First-principles data

titanium tantalum niobium germanide TiTaNb2Ge2 (P4mm) by SevenNet-0 (machine-learned potential) → volume 17.2 Å^3/atom
K2VCl3F (Immm) by optB88-vdW (remark: not the ground state) → largest on-site spin moment 2.617 Bohr magnetons
TiSTe (R-3m) by HSE06+D3(BJ) → volume 21.6 Å^3/atom
Li3NbS3Te (R3m), (0001)-plane biaxial strain: +1% by r2SCAN meta-GGA → volume 29.8 Å^3/atom
BiPO4 (Cmcm) by DD-r2SCANH → calculated smallest direct gap 6.705 eV
CuSn intermetallic (P6/mmm) by TM → volume 18.5 Å^3/atom; vs expt.: CuSn (P63/mmc): volume 19.33 Å³/atom (diffraction)
ZrTiZn2Cu2In2 (P-4m2) by r2SCAN+SOC → mean density of states in a window of roughly ±0.2 eV centred on E_F 0.460 states/eV per atom
Sc4HfZrCo6 intermetallic (I4/mmm) by SevenNet-0 (machine-learned potential) → volume 15.5 Å^3/atom
strontium barium oxide Sr4BaO5 (I4/mmm) by r2SCAN+D4 (remark: without LO-TO splitting) → maximum zone-center phonon frequency (no LO-TO splitting) 451 cm⁻¹
lead tin bromide Pb2SnBr6 (R-3m), under an applied pressure of 2 GPa by DFT-LDA (remark: without LO-TO splitting) → maximum zone-center phonon frequency (no LO-TO splitting) 173 cm⁻¹
brownmillerite Ca2Al2O5 by r2SCAN+D3(BJ) → static relative permittivity 11.1
CaF2-type CoSi2, (001)-plane biaxial strain: -1% by DFT-LDA → volume 12.2 Å^3/atom; vs expt.: unstrained CoSi2 (Fm-3m): volume 12.87 Å³/atom (diffraction)
Ga2Al2As3Sb (C2), -1% biaxial strain in the (001) plane by HISS → volume 23.7 Å^3/atom
LaCuGa (C2/m) by GGA-PBEsol → ρ(300 K) 73.9 uOhm cm
Ag2Rh5 (I4/mmm), +1% uniaxial strain along [001] by GGA-PBEsol → mean density of states in a window of roughly ±0.2 eV centred on E_F 1.146 states/eV per atom, E_strained − E_unstrained 0.865 meV atom⁻¹, uniaxial stress (tension positive) 1.911 GPa
Y4InAl intermetallic (P-6m2), lattice fixed to that of Sc4InAl by r2SCAN meta-GGA (remark: without LO-TO splitting) → maximum zone-center phonon frequency (no LO-TO splitting) 319 cm⁻¹